First-principles data

Cd2SeTe (P3m1) was studied in HSE06@PBE, where its theoretical band gap equals 0.79 eV.
PbCd2F6 (I4/mmm) (-1.5% biaxial strain in the (001) plane) was studied in HSE06@PBE, where its theoretical band gap equals 4.13 eV.
Within r2SCAN meta-GGA, MoSe6W (Pmma) is found to have a theoretical band gap of 0.00 eV.
HgMg3S2Se2 (P3m1) was studied in DFT-LDA, where its theoretical band gap equals 0.97 eV.
K4SrSe2F2 (P4/mmm) (-1.2% uniaxial strain along [001]) was studied in PBE0@PBE, where its theoretical band gap equals 2.82 eV.
GaInN2 (P3m1) (+2% (0001) biaxial strain, out-of-plane dimension fixed) was studied in GLLB-SC, where its theoretical band gap equals 0.92 eV. When In0.5Ga0.5N (alloy, wurtzite, P63mc) is measured, the band gap is 1.75 eV (film, 295 K, optical absorption).
Within PBE0@PBE, W3MoSe8 (Pmm2) (+1.5% biaxial strain in the (010) plane) is found to have a theoretical band gap of 1.97 eV.
2H delafossite copper aluminum oxide was studied in HSE06 hybrid DFT, where its theoretical band gap equals 3.52 eV.
Within DFT-LDA, Se (selenium) (P3_121) (P = 1 GPa) is found to have a theoretical band gap of 0.22 eV. Measurements on Se (P3121) at ambient pressure find a band gap of 1.74 eV.
cubic Laves phase CaNi2 (ε_biax = +2.4% in the (001) plane) was studied in r2SCAN meta-GGA, where its theoretical band gap equals 0.00 eV. As measured, unstrained CaNi2 (Fd-3m) has a band gap of 0 eV (a metal, no gap).
Within HSE06@PBE, alpha-GeSe (Pnma) is found to have a theoretical band gap of 1.14 eV. In experiments on it, the band gap is 1.13 eV (single crystal, room-temperature absorption).
InSbSe2Te (R3m) (+2% (0001) biaxial strain, out-of-plane dimension fixed) was studied in GW (G0W0 from PBE), where its theoretical band gap equals 0.45 eV.
AlAsGaSb (Cm) was studied in LAK, where its theoretical band gap equals 0.53 eV.
Within HSE06@PBE, InAlPAs (P3m1) is found to have a theoretical band gap of 1.30 eV.
AgAlS2 (R3m) was studied in PBE0, where its theoretical band gap equals 3.31 eV. In the lab, AgAlS2 (I-42d) shows a band gap of 3.19 eV (the energy of the direct band-edge exciton, at 300 K, by thermoreflectance spectroscopy, on a single crystal).
Within HSE06@PBE, rhombohedral double perovskite Ba2BiO6Sb is found to have a theoretical band gap of 2.94 eV.
Within r2SCAN meta-GGA, BiSbTe3 (C2) is found to have a theoretical band gap of 0.52 eV.
Within HSE06 hybrid DFT, BaTiO3 (Amm2) is found to have a theoretical band gap of 3.82 eV. Experimentally, BaTiO3 (P4mm) has a band gap of 3.05 eV (approximate value).
C2GeSi (P-6m2) (P-6m2 configuration, 0% heteroatomic pairs) was studied in PBE0@PBE, where its theoretical band gap equals 2.83 eV.
Within DFT (PBE), In2Ga3AlP6 (P3m1) is found to have a theoretical band gap of 0.67 eV.
Within HSE06@PBE, Al2InP3 (P3m1) (under uniaxial strain of +2% in the [1-100] direction) is found to have a theoretical band gap of 1.93 eV.
Within r²SCAN+D3(BJ), As2GeKNa (Ima2) (ε_biax = -1.5% in the (001) plane) is found to have a theoretical band gap of 0.93 eV.
zinc-blende aluminum arsenide was studied in DFT-LDA, where its theoretical band gap equals 1.37 eV. Experimentally, it has a band gap of 2.16 eV (cubic, indirect).
TaNbC (P3m1) (+0.75% biaxial strain in the (0001) plane) was studied in r2SCAN meta-GGA, where its theoretical band gap equals 0.00 eV.